Calculated properties

a calculation of Ce³⁺'s light (PBEsol ΔSCF and a learned potential's force constants) gives cubic barium fluoride in Fm-3m a width per band of the emission doublet of trivalent cerium at 300 K of 130 meV.